DFT results

- Rb<sub>2</sub>WCl<sub>6</sub> (rubidium tungsten chloride) (Fm-3m, #225): SevenNet-l3i5 (machine-learned potential) volume 30 Å^3/atom; vs expt.: volume 27.42 Å³/atom (293 K, diffraction)
- Ba<sub>3</sub>ZrTi<sub>2</sub>O<sub>9</sub> (barium zirconium titanium oxide) (P4mm, #99), pressurized to 5 GPa: PBE0 theoretical band-gap energy 4.0 eV
- Mo<sub>2</sub>SSe<sub>3</sub>, two-dimensional (2D) nanosheet: HSE06@PBE (remark: doubtful) EA 3.3 eV
- Sn<sub>2</sub>Mg<sub>2</sub>GeO<sub>8</sub> (C2/m, #12): GGA-PBEsol formation energy -2.0 eV/atom
- SiCu<sub>3</sub> (Pm-3m, #221), lattice fixed to that of PtCu<sub>3</sub>: GGA-PBE average DOS within approximately ±0.2 eV of the Fermi level 0.326 states/eV per atom
- TiTeSe<sub>4</sub> (Cmmm, #65), pressurized to 1.5 GPa: GGA-PBEsol length of lattice vector a 8.758 Å, b lattice parameter 8.903 Å, cell length c 3.835 Å, density 5.457 g/cm3, nearest-neighbor distance averaged over all atoms 2.547 Å, mean distance between the titanium site and the 6 closest atoms 2.512 Å
- Hg<sub>3</sub>PbSeTe<sub>3</sub> (P4/mmm, #123), pressurized to 1.5 GPa: GGA-PBEsol volume 27 Å^3/atom
- ScNaSn intermetallic (F-43m, #216): GGA-PBE (remark: without LO-TO splitting) maximum zone-center phonon frequency (no LO-TO splitting) 246 cm-1
- V<sub>2</sub>Y<sub>2</sub>O<sub>3</sub>S<sub>3</sub> (P-4m2, #115): PW91 net spin moment 0.4 μB per atom
- FeCoNi<sub>2</sub> intermetallic (Pmm2, #25), +1% [001] uniaxial strain: LDA average DOS within approximately ±0.2 eV of the Fermi level 1.103 states/eV per atom, average Fermi velocity 2.497 10⁵ m/s, spin polarization near E<sub>F</sub> -66.24 %, maximum site-projected spin moment 2.583 μ_B, strain energy per atom 0.936 meV per atom, axial stress under uniaxial loading (tensile positive) 2.921 GPa
- WMoN<sub>2</sub> (tungsten molybdenum nitride) (P6<sub>3</sub>/mmc, #194): GGA-PBE average DOS within approximately ±0.2 eV of the Fermi level 0.337 states/eV per atom
- Ge<sub>5</sub>Si<sub>7</sub> (P3m1, #156): GFN1-xTB (tight binding) (remark: doubtful: the gap is so narrow that the bands may be inverted) m<sub>e</sub>* 0.31 m_0
- Pt<sub>2</sub>Ti<sub>2</sub>SiGe (P-4m2, #115), +1.6% biaxial strain parallel to (001), zero out-of-plane strain: PET-OMat-S (machine-learned potential) strain energy per atom 9.230 meV per atom, average of the two in-plane principal stresses (tension taken as positive) 5.080 GPa
- LuSH (P4/nmm): r2SCAN+rVV10 m<sub>e</sub>* 0.35 m_0
- MnMgSeTe (Pmm2, #25): MS2 m<sub>e</sub>* 0.53 m_0
- ZrTi<sub>4</sub>N<sub>5</sub> (zirconium titanium nitride) (R-3m, #166), -1% [0001] uniaxial strain: GGA-PBEsol length of lattice vector a 3.035 Å, cell length c 36.72 Å, density 6.000 g/cm3, nearest-neighbor distance averaged over all atoms 2.124 Å, shortest center-to-vertex distance in the Ti coordination polyhedron 2.107 Å, d<sub>max</sub> from Ti to its first coordination shell 2.120 Å